First-principles data

| Crystal | Symmetry | Case | Method | Remark | Result | experimental value |
|---|---|---|---|---|---|---|
| BiMg<sub>2</sub>CsH<sub>2</sub> | P-3m1, trigonal | - | r²SCAN+rVV10 with independent particles and r²SCAN+rVV10's gap, at long wavelengths | - | independent-particle birefringence Δn in the long-wavelength limit 0.473; zero-frequency IPA refractive index n(0) 2.48 | - |
| mitrofanovite Pt3Te4 | R-3m | - | HSE06 with spin-orbit coupling | - | E<sub>g</sub> (HSE06+SOC) 0.00 eV; topological bandgap E<sub>g</sub>,topo (HSE06) 0.00 eV | - |
| TaBe<sub>2</sub>N<sub>3</sub> | Cmc2<sub>1</sub>, orthorhombic | temperature: 300, grain: 20 | Boltzmann equation in PET-OMAD (on a structure that the potential relaxed and DFT didn't) | - | κ-weighted median phonon MFP (MLIP, BTE, 300 K) 40.6 nm; average lattice thermal conductivity at 300 K for a grain size of 20 nm (BTE, machine-learning potential) 5.5 W/mK | - |
| Li<sub>2</sub>GeTe<sub>2</sub> | P-3m1, trigonal | - | r²SCAN+rVV10 | - | V/N 24 A^3/atom | - |
| TaSbO4 | Pna21 | - | r²SCAN | without LO-TO splitting | top zone-centre optical mode 926 cm⁻¹ | - |
| GaNaCs<sub>2</sub>P<sub>2</sub> | Ibam, orthorhombic | - | r²SCAN+rVV10 | - | heat of formation -0.6 eV/atom | - |
| PdLi<sub>3</sub>H<sub>3</sub> | P4/nmm, tetragonal | - | r²SCAN | - | net spin moment 0.0 μB per atom | - |
| LiGaH4 | P2/c | - | r²SCAN+rVV10 | - | V/N 11 A^3/atom | - |
| Rb3MoO3F3 | R3 | - | HSE | - | theoretical direct gap E<sub>g</sub>^dir 5.57 eV | - |
| Ag3PS4 | I-42m | - | r²SCAN, of the electrons alone, at long wavelengths | - | refr. index 2.568; refractive index anisotropy (Δn) 0.011 | - |
| Cs<sub>2</sub>GeTe<sub>2</sub>S | C2/m, monoclinic | - | r²SCAN+rVV10 | - | D<sub>calc</sub> 4.22 g/cm³; energy above the convex hull of competing phases 17 meV per atom; E<sub>coh</sub> 3.20 eV/atom | - |
| Nb<sub>5</sub>S | Amm2, orthorhombic | - | PBE, from the Fermi surface | - | average plasma frequency 4.08 eV | - |
| Ba2CuPdF2 | R3m | - | r²SCAN | - | net spin moment 0.0 μB per atom | - |
| chalcopyrite BeGeN<sub>2</sub> | - | - | HSE | - | theoretical direct gap E<sub>g</sub>^dir 4.53 eV; D<sub>calc</sub> 4.98 g/cm³; energy above the convex hull of competing phases 5 meV per atom | BeGeN2 (Pmc21): band gap 4.9 eV (powder, diffuse reflectance) |
| CsTaTeO6 | P312 | - | r²SCAN | - | electronic contribution to the dielectric constant from r2SCAN 3.13 | - |
| Ga<sub>7</sub>As<sub>5</sub>Se<sub>2</sub>I<sub>2</sub> | Imm2, orthorhombic | - | r²SCAN+rVV10 | - | V/N 26 A^3/atom | - |
| IrPSe | Pmn2<sub>1</sub>, orthorhombic | - | r²SCAN+rVV10 | - | D<sub>calc</sub> 9.88 g/cm³; E<sub>coh</sub> 5.34 eV/atom | IrPSe (pyrite type, P213): density 10.3 g/cm³ (298 K, ordered, X-ray density) |
| cubic ReO3 | Pm-3m | wavelength: 633, thickness: 10 | r²SCAN | - | b* (yellowness/blueness) 71; chroma 78; fraction of incident solar radiation absorbed by a flat surface 29 %; luminous transmittance in daylight (10 nm film) 95 %; width of the hyperbolic energy window 0.00 eV; reflectance difference between polarizations at 633 nm 0 points | - |
| Al<sub>3</sub>Hf<sub>4</sub> | P6/mmm, hexagonal | - | r²SCAN | - | intrinsic resistivity at 300 K 21 μΩ·cm | - |
| Bi<sub>2</sub>LuO<sub>4</sub>I | P4/mmm, tetragonal | - | G0W0@r²SCAN (with r²SCAN's spin-orbit coupling added) | - | theoretical lowest direct G₀W₀ quasiparticle gap including SOC 2.58 eV; theoretical offset of the smallest direct gap above the band gap in G0W0 with SOC 0.32 eV | - |
| RbSbSeS | Cc, monoclinic | - | r²SCAN+rVV10 | - | heat of formation -0.8 eV/atom | - |
| ReTeS | F-43m, cubic | - | r²SCAN+rVV10 | - | D<sub>calc</sub> 8.98 g/cm³; energy above the convex hull of competing phases -30 meV per atom; E<sub>coh</sub> 4.97 eV/atom | - |
| AcRa<sub>5</sub> | Cmmm, orthorhombic | - | r²SCAN | - | D<sub>calc</sub> 5.73 g/cm³; energy above the convex hull of competing phases 77 meV per atom; E<sub>coh</sub> 1.73 eV/atom; electronic density of states at the Fermi level N(E<sub>F</sub>) 0.80 per eV per atom | - |
| Ga<sub>2</sub>InSe<sub>2</sub>S | Cm, monoclinic | - | r²SCAN+rVV10 | - | V/N 25 A^3/atom | - |
| Ti7C | R3m | - | GGA-PBEsol | - | intrinsic resistivity at 300 K 70 μΩ·cm | - |
| In<sub>3</sub>Sc<sub>2</sub> | P4/m, tetragonal | - | LDA | - | heat of formation -0.5 eV/atom | - |
| rutile MgF2 | P42/mnm | - | PBEsol, harmonic | - | lowest non-acoustic phonon frequency at Γ using the PBEsol functional (negative values denote imaginary modes) 84 cm⁻¹; PBEsol maximum zone-center phonon frequency without the nonanalytic term 500 cm⁻¹; PBEsol frequency of the softest cell-doubling mode (negative values denote imaginary modes) 110 cm⁻¹; largest imaginary phonon frequency from PBEsol (shown as negative, 0 if none) 0 cm⁻¹; maximum phonon frequency (PBEsol) 605 cm⁻¹; average phonon frequency (PBEsol) 314 cm⁻¹ | highest zone-centre phonon 515 cm⁻¹ (polarized Raman scattering at room temperature) |
| Be<sub>3</sub>Pt<sub>2</sub> | I4/mmm, tetragonal | - | r²SCAN+rVV10 | - | V/N 11 A^3/atom | - |
| kesterite copper zinc germanium sulfide | I-4, tetragonal | - | r²SCAN | - | electron effective mass for density of states calculations 0.20 m0; electron effective mass in the lightest direction 0.21 m0; electron effective mass in the heaviest direction 0.22 m0; interband spacing to the next-higher band at the electron band edge 1.20 eV; valence-band DOS effective mass 1.15 m0; hole effective mass in the lightest direction 0.80 m0 | - |
| AuPdCs<sub>2</sub>Cl<sub>5</sub> | P4/mmm, tetragonal | - | LDA | - | D<sub>calc</sub> 5.14 g/cm³; electronic density of states at the Fermi level N(E<sub>F</sub>) 0.09 per eV per atom | - |
| Cu2CdSiS4 | Pmn21 | - | a calculation of effective masses (r²SCAN on HSE06's structure, without spin-orbit coupling) | - | depth of the highest opposite-spin valence state below the valence band maximum 0.00 eV; average effective mass of the heavier carrier (r2SCAN) 1.24 m0 | - |
| GaLu<sub>3</sub>O<sub>6</sub> | R-3, rhombohedral | - | r²SCAN | - | electron effective mass m* 0.42 m0 | - |